Computed values

## YRhPtPd [Pmmm]
r2SCAN results
electron-phonon coupling strength λ: 0.448
conduction-electron mean free path at 300 K: 4.544 nm

## TiNbMoZn [P4mm], -3% uniaxial strain parallel to [001]
r2SCAN+rVV10 results
density of states within about 0.2 eV of the Fermi energy: 0.761 states/eV per atom
average electron speed at the Fermi level: 3.042 10⁵ m/s
energy relative to the unstrained structure: 8.079 meV per atom
longitudinal stress in uniaxial tension (+) or compression (−): -5.749 GPa

## marcasite-type ruthenium diantimonide
TM results
ΔH_f: -0.33 eV/atom
lab value: formation enthalpy -50.4 kJ/mol (give or take 0.016, by direct synthesis calorimetry)

## Ba3As3P3N8O6 [P1]
r2SCAN results
ΔH_f: -1.38 eV/atom

## Na2SnGeTe4 [Fmm2]
PET-OMat-S (machine-learned potential) results
Hill-averaged shear modulus G_H: 5.59 GPa
isotropic Young's modulus in the Voigt–Reuss–Hill (VRH) scheme: 15.18 GPa
Poisson's ratio (Voigt–Reuss–Hill average): 0.357
speed of sound (longitudinal, polycrystalline): 2.503 km/s
isotropic aggregate V_S: 1.179 km/s
Debye temperature from elastic wave velocities: 116.9 K

## xenotime-type gadolinium arsenate, +2.25% shear deformation between [110] and [001]
PBE0 results
net spin moment: 1.17 μB/atom

## SrRu2GeAs [I4mm], +3% (001) biaxial strain
PBEsol results
volume per atom: 19.3 Å^3/atom

## Mn2InAl [P4/mmm], on the lattice of Mn2InGa
r2SCAN results
remark: doubtful; without LO-TO splitting
highest-frequency Γ mode without LO–TO splitting: 270 cm^-1

## L12 Pt3In, [111] axis strained by +2.25%, remaining dimensions unchanged
r2SCAN results
mean NN distance: 2.838 Å
smallest first-neighbour distance of indium: 2.838 Å
longest center-to-vertex distance in the In coordination polyhedron: 2.881 Å

## LiBiOSe [P4/nmm], -0.75% biaxial strain in the (001) plane
r2SCAN results
lattice strain perpendicular to the (001) planes: 0.646 %

## C5Sb4 [R3c]
rVV10 results
remark: without LO-TO splitting
highest-frequency Γ mode without LO–TO splitting: 1140 cm^-1

## ZnNi5V4O16 [C2/m]
PBEsol results
speed of sound (longitudinal, polycrystalline): 6.761 km/s
isotropic aggregate V_S: 3.575 km/s
Debye temperature from elastic wave velocities: 545.1 K

## CaIn3 [Pm-3m]
r2SCAN results
ΔH_f: -0.41 eV/atom

## AuAs [Cmcm]
PBEsol results
mass density: 10.65 g cm⁻³
mean NN distance: 2.606 Å
length of lattice vector a: 4.701 Å
unit-cell parameter b: 7.722 Å
c-axis lattice parameter: 4.669 Å
mean bond length between the As site and its 5 nearest neighbours: 2.632 Å

## SnGe3S8 [C2/m], on the lattice of SnPt3S8
HSE06+D3(BJ) results
computed E_g^dir: 0.614 eV

## BeZn5S4Te2 [Cm]
r2SCAN results
ΔH_f: -0.78 eV/atom